First-principles data

Crystal  Symmetry  System  Functional  Remark  Cell volume per atom [Å3/atom]  experimental value
CaMgSbI  R-3m  -  rVV10  -  33.5  -
tetragonal BSi$_{2}$As  I-42d, tetragonal  -0.75% biaxial strain in the (001) plane  r²SCAN  -  16.1  -
Ti2Ru2C3  C2/m  -  HISS  -  11.0  -
WO2  Fm-3m  -1% biaxial strain in the (001) plane  HSE06  -  9.9  unstrained WO2 (P21/c): volume 11.09 Å³/atom (diffraction)
orthorhombic Zn$_{2}$Cd$_{3}$S$_{4}$Te  Imm2, orthorhombic  -  PBEsol  -  23.8  -
monoclinic Ga$_{2}$CuAgTeS$_{3}$  Cm, monoclinic  -  HSE06  -  22.2  -
full-Heusler AlFeCo$_{2}$  -  -1.5% uniaxial strain along [111]  r²SCAN  -  11.2  -
hexagonal TiVWC$_{3}$  P-6, hexagonal  -  PBEsol  -  9.9  -
TaMo4  R-3m  -  PBEsol  -  15.7  -
Nb3V3Ir2  R32  -  PET-MAD-S 1.6 (machine-learned potential)  -  15.4  -
ThCr2Si2-type Co$_{2}$LaP$_{2}$  -  at 6 GPa  r²SCAN  -  15.2  -
rhombohedral Zn$_{5}$CdMgO$_{7}$  R3m, rhombohedral  -  HSE06  -  12.5  -
tetragonal HgAu$_{2}$SiS$_{4}$  I-42m, tetragonal  -  PET-OMat-S (machine-learned potential)  -  22.6  -
rhombohedral Sn$_{3}$Ni$_{4}$Cu$_{2}$Sb$_{3}$  R32, rhombohedral  -  PBEsol  -  17.2  -
PdSnF6  R-3  +1.5% biaxial strain in the (0001) plane  mBEEF  -  16.0  -
rhombohedral Hg$_{3}$Mg$_{2}$Se$_{3}$Te$_{2}$  R3m, rhombohedral  +1.5% biaxial strain in the (0001) plane  PET-OMAD-S+D3(BJ) (machine-learned potential)  -  29.5  -
tetragonal PtRu$_{2}$Hf$_{3}$  P4/mmm, tetragonal  -  HSE06  -  17.4  -
orthorhombic NiIr$_{2}$La$_{2}$  Immm, orthorhombic  -  PET-OMat-S (machine-learned potential)  -  21.2  -
tetragonal PtIr$_{2}$Ti$_{3}$  P4/mmm, tetragonal  +2.4% biaxial strain in the (001) plane  mBEEF  -  15.0  -
cubic AlCuRhHf  F-43m, cubic  -  PBEsol  -  15.0  -
monoclinic In$_{2}$SbGaAlAs$_{5}$  Cm, monoclinic  +1.5% uniaxial strain along [001]  SevenNet-0 (machine-learned potential)  -  27.8  -
Cu2Ga2S3Se  Cm  -  r2SCAN+rVV10  -  18.4  -
tetragonal RhTa$_{2}$Zr$_{2}$  I4/mmm, tetragonal  -  PBEsol  -  18.2  -
cubic Hf$_{4}$N  Pm-3m, cubic  -2.25% uniaxial strain along [001]  HSE03  -  18.2  -
SrCdIn2Sn  I4mm  -  LDA  -  27.0  -
orthorhombic copper germanium sulfide (Cu$_{2}$GeS$_{3}$)  Imm2, orthorhombic  -  PBEsol  -  18.0  -
Mg6SnAl  P4/mmm  -  optB88-vdW  -  21.6  -
tetragonal AgWZr  P4/nmm, tetragonal  -  r²SCAN  -  18.3  -
tetragonal GaCoMg  I4mm, tetragonal  -  HISS  doubtful  15.5  -
fct iron platinum  -  at 6 GPa  MACE-MPA-0 (machine-learned potential)  -  13.7  FePt (P4/mmm) at ambient pressure: volume 13.70 Å³/atom (diffraction)
rhombohedral NaRb$_{4}$H$_{5}$  R-3m, rhombohedral  -  HSE06  -  24.4  -
monoclinic CoZr$_{2}$Si$_{2}$  C2/m, monoclinic  -0.8% uniaxial strain along [010]  PBEsol  -  15.6  -